First-principles data

F6In2Pd in Fm-3m, cubic
functional: LDA
remark: without LO-TO splitting
highest optical phonon frequency at Γ: 583 cm-1

HfS2 (hafnium disulfide) in R-3m, rhombohedral, at 0.5 GPa
functional: PET-OMat-S+D3(BJ) (machine-learned potential)
remark: without LO-TO splitting
highest optical phonon frequency at Γ: 340 cm-1
lab value: HfS2 (1T, P-3m1) at ambient pressure: highest zone-centre phonon 340.2 cm⁻¹ (300 K, Raman scattering)

Pd3V in Pm-3m, cubic, +2.25% uniaxial strain along [111], other dimensions held
functional: HISS
remark: not the ground state; doubtful; without LO-TO splitting
highest optical phonon frequency at Γ: 196 cm-1

Au3RbSi in R3m, rhombohedral, +1.5% biaxial strain in the (11-20) plane, other dimensions held
functional: N12
remark: without LO-TO splitting
highest optical phonon frequency at Γ: 285 cm-1